r2SCAN meta-GGA run on Zr₁₂Tl₃Sn (Pmmm) finished: calculated Eg = 0.00 eV
r2SCAN meta-GGA run on Ca₅Ni₂P (I4/mcm) finished: V/N = 24.5 Å3/atom
HSE06 hybrid DFT run on thallium hexachloroplatinate (Fm3̄m) finished: minimum vertical separation between the two lowest conduction bands near the CBM (HSE06, up to 5 eV) = 1.00 eV
HSE06 with spin-orbit coupling where it matters, at 300 K run on Ag₂BeSnS₄ (I4̄2m) finished: hole density-of-states effective mass (HSE06) = 1.68 m_0
BSE on r²SCAN run on hexagonal YGaO3 (P63cm) finished: O K-edge XLD = 1.26 Mb, E_CBM − E_peak for the first O K-edge XANES peak (BSE) = -0.8 eV
r2SCAN meta-GGA run on ordered Mg₀.₅Cd₀.₅S (P4̄m2) finished: max. principal κL (300 K, BTE, r2SCAN) = 13.14 W m-1 K-1
r2SCAN meta-GGA run on MoMn₃B₄ (Pm) finished: V/N = 9.1 Å3/atom
phonons alone in r²SCAN, at 300 K run on Y₃Pd₅ (Cmcm) finished: electron MFP at room temperature from r²SCAN = 11.5 nm
r²SCAN+rVV10 run on Li2Pd3Au7 (Fmmm), (110) surface finished: electron work function = 4.89 eV
r²SCAN+rVV10 run on ScTe₂ (P3̄m1) finished: V/N = 30.2 Å3/atom
r²SCAN+rVV10 run on ordered Hg₀.₇₅Zn₀.₂₅Se (I4̄2m) finished: shear modulus = 16 GPa, elastic modulus = 43 GPa
r²SCAN+rVV10 run on Pd3Pb2Sb (Cmc21) finished: formation enthalpy = -0.36 eV/atom
r²SCAN+rVV10 run on Y₂N (P3̄m1), (011̄1) face finished: electron work function = 3.07 eV
r²SCAN+rVV10 run on LaY₃Mn₄Si₄ (P4mm) finished: mass density = 5.14 g/cm³, signed distance to the hull of all other phases (positive above) = 12 meV atom⁻¹, E_coh = 4.86 eV/atom, total DOS at the Fermi energy = 0.37 per eV per atom
r²SCANh run on Li₄Sr₃Ge₂N₆ (C2/m) finished: V/N = 12.8 Å3/atom [measured: volume 12.94 Å³/atom (diffraction)]
r²SCAN+rVV10 run on Mg₆TiO₈ (Fm3̄m) finished: magnetic moment = 0.00 μB/atom
G0W0 with spin-orbit coupling run on ordered CdSn₀.₅Ge₀.₅P₂ (I4̄) finished: calculated Eg = 1.37 eV
HSE06 hybrid DFT run on CaCd₇O₈ (P6̄m2) finished: calculated Eg = 1.35 eV
r²SCAN+rVV10 run on SnGeTe₃ (P3̄1m) finished: mass density = 6.00 g/cm³, signed distance to the hull of all other phases (positive above) = -16 meV atom⁻¹, E_coh = 3.17 eV/atom, total DOS at the Fermi energy = 0.43 per eV per atom
BEEF-vdW run on Zr₅Sb₃O (P6₃/mcm), compare: mixture finished: E_f (BEEF-vdW) = -1.063 eV/atom, BEEF-vdW ensemble standard deviation of the formation energy = 0.144 eV/atom, ensemble spread of the energy of decomposition into competing phases = 19 meV atom⁻¹, share of ensemble functionals that energetically favor it over the mixture of competing phases = 0.00 %
r²SCAN+U+rVV10 run on NbVO₅ (P4/n) finished: mass density = 4.16 g/cm³, signed distance to the hull of all other phases (positive above) = -18 meV atom⁻¹
HSE06 hybrid DFT run on Cd₂OTe (I4̄2d) finished: V/N = 23.8 Å3/atom
r2SCAN meta-GGA run on ZrNbC₂ (R3̄m) finished: spin polarization of the current (negative for minority spin) = 0.00 %, minimum plasma frequency over all directions = 5.55 eV, max. eigenvalue of the ωp tensor = 5.99 eV, resistivity–MFP product = 10.9 10⁻¹⁶ Ω m², best-axis ρλ product = 9.9 10⁻¹⁶ Ω m², highest ρλ among the transport axes = 11.5 10⁻¹⁶ Ω m²
r2SCAN meta-GGA run on Li₃Sc₅O₈ (P4̄m2), (201) face finished: surface energy per unit area = 1.24 J/m2
r2SCAN meta-GGA run on Sr₃Ir(CN)₃ (P6₃/m), (112̄0) face finished: surface energy per unit area = 0.64 J/m2
r²SCAN, harmonic run on LiPa₃O₈ (Pm3̄m) finished: lowest zone-center optical phonon frequency from r2SCAN (imaginary modes shown as negative) = 85 cm⁻¹, r2SCAN wavenumber of the highest optical mode at Γ excluding the non-analytical term = 675 cm⁻¹, lowest cell-doubling phonon frequency (r2SCAN, negative if imaginary) = -30 cm⁻¹, r2SCAN most negative phonon frequency (0 if no imaginary modes) = -30 cm⁻¹, max. phonon freq. (r2SCAN) = 675 cm⁻¹
isotropic Eliashberg theory in PBEsol, with spin-orbit coupling run on NiAs-type scandium monotelluride finished: isotropic Eliashberg Tc with SOC = 0.1 K
r²SCAN+rVV10 run on Y₄Se₇ (P4̄2m), (201) face finished: electron work function = 3.58 eV
r2SCAN meta-GGA run on PrZn₂P₂ (P3̄m1), (101̄1) face finished: electron work function = 3.04 eV
PBEsol, with the gap widened to HSE06's run on ZnBeO₂ (I4̄2d) finished: electronic part of the relative permittivity after widening the bandgap to that of HSE06 = 3.4, static dielectric constant with the band gap corrected to the HSE06 value = 8.6
QSGW run on InSe (I4/mmm) finished: minimum vertical gap Eg,dir in qsGW = 1.69 eV [measured: InSe (rhombohedral, R3m): smallest direct gap 1.35 eV]
r2SCAN meta-GGA run on ordered ZnTe₀.₂Se₀.₈ (I4̄) finished: mass density = 5.37 g/cm³, signed distance to the hull of all other phases (positive above) = 11 meV atom⁻¹, E_coh = 2.76 eV/atom